{"compound": "indium aluminum oxide (InAlO3)", "space_group": "No. 160", "system": "(11-20) surface, 6.5 Å slab", "method": "HSE06@PBE", "calculated bandgap [eV]": 3.30}
{"compound": "ordered Si0.5Sn0.5", "space_group": "No. 166", "system": "(11-20) surface, 8.5-Å-thick slab passivated with hydrogen", "method": "PW91", "CBM depth below vacuum [eV]": 3.61}
{"compound": "gallium sulfide (GaS)", "space_group": "No. 160", "system": "ultrathin sheet, 4 monolayers", "method": "HSE06@PBE", "calculated bandgap [eV]": 2.45, "observed": "GaS (3-layer polytype, R3m): band gap = 2.53 eV (nanostructure, optical)"}
{"compound": "TaVN2", "space_group": "Imm2", "system": "(100) surface, 8.6 Å film", "method": "PBEsol", "density of states within about 0.2 eV of the Fermi energy [states/eV per atom]": 0.649}